BiGa7Al24N32 (space group Cm), (20-1) surface plane by r²SCAN (remark: may be polar) -> surface energy 2.52 J/m2
PbSbO2I (space group Cmcm) by HSE06+D3 -> net moment 0.00 μB/atom
SrZn2As2 (space group P-3m1), (10-11) surface plane, against: InP by r²SCAN+rVV10 -> semilocal ionisation energy 3.76 eV, semilocal electron affinity 3.02 eV
ordered CdTe0.5Se0.5 (space group P-4m2) by DD-r²SCANH with spin-orbit coupling -> excess of the least direct gap over the band gap by DD-r2SCANH 0.00 eV
SrLaPd (space group Cmcm) by r²SCAN+rVV10 -> shear modulus 12 GPa, Young's modulus 31 GPa
Pb3GeI8 (space group R-3m) by G0W0 with spin-orbit coupling -> calculated band gap 2.62 eV
monticellite (CaMgSiO4), Cl incorporated on the O sublattice (ClO) by the study of a defect in HSE06 (with r²SCAN's lattice and size correction) -> defect's donor level by HSE06, below the conduction-band bottom 1.54 eV, defect's acceptor level by HSE06, above the valence-band top 5.15 eV, defect's deepest level by HSE06, from the nearer band edge 1.54 eV
Y4Al4O11 (space group P1) by the study of doping limits (r²SCAN, against HSE06's band edges) -> n-type doping limit below the conduction-band bottom 1.74 eV
Y16C7PS8 (space group P-1) by HSE06 -> net moment 0.00 μB/atom
V5Pt (space group C2/m) by r²SCAN -> volume 13.4 Å³/atom
TlAgTe (space group Pnma), (011) surface by r²SCAN+rVV10 (remark: perhaps lowered by a distortion) -> surface energy 0.45 J/m2
HfNb3C4 (space group Pm-3m) by r²SCAN -> shear modulus 211 GPa, Young's modulus 512 GPa
ordered ZnTe0.5S0.5 (space group P3m1) by r²SCAN+rVV10 -> net moment 0.00 μB/atom
RhCu6 (space group R-3m) by r²SCAN -> density 9.67 g/cm³, energy above competing phases 38 meV/atom, cohesive energy 4.08 eV/atom, states at Fermi level 0.31 per eV per atom
BiSc3Te2 (space group Immm), (010) surface by r²SCAN+rVV10 -> surface energy 0.55 J/m2
orthorhombic CaTiO3 (space group Pnma) by r²SCAN -> volume 11.1 Å³/atom; vs experiment: volume = 11.18 Å³/atom (298 K, diffraction)
La2(CN2)3 (space group C2/m) by r²SCAN+rVV10 -> net moment 0.00 μB/atom
TiO2-II (space group Pbcn), (221) surface plane by r²SCAN+rVV10 -> surface energy 1.42 J/m2; vs experiment: TiO2 (rutile, P42/mnm): mean surface energy = 2.2 J/m² (calorimetry)
La2Pd3In4 (space group Pnma) by r²SCAN -> net moment 0.00 μB/atom
perovskite SrBiO3 by r²SCAN, of the electrons alone, at long wavelengths -> birefringence 0.077, refractive index 2.641
Nb3Mo7 (space group C2/m) by r²SCAN -> volume 16.2 Å³/atom
Mg5Hf3 (space group P4/mmm), (001) surface plane by r²SCAN+rVV10 -> surface energy 0.92 J/m2
Tm3ZnN (space group Pnma) by r²SCAN -> energy of formation -1.04 eV/atom
AuGeI5 (space group C2/c) by r²SCAN+rVV10 -> energy of formation -0.18 eV/atom
Hg15Cd16MnO16Se16 (space group P1) by r²SCAN -> energy of formation -0.66 eV/atom
Mn5Co6Ga (space group Immm), (100) surface plane by r²SCAN -> work function 4.46 eV
Ga2MoO6 (space group P42/mnm) by HSE06 -> calculated least direct gap 2.00 eV
La11Au12AlBi16 (space group P1) by HSEsol -> energy of formation -0.88 eV/atom
Ba2CuGa (space group R3m), (0001) surface plane by RPBE -> adsorption energy of N by RPBE -0.25 eV
FeSiO3 (space group C2/c) by r²SCAN+U -> density 3.93 g/cm³, energy above competing phases 3 meV/atom; vs experiment: FeSiO3 (orthoferrosilite, Pbca): density = 3.99 g/cm³ (298 K)
Hf3Co2Au3 (space group P-62m), (10-10) surface plane by r²SCAN -> surface energy 1.84 J/m2
Hf7Te (space group Fm-3m) by r²SCAN -> bulk modulus 109 GPa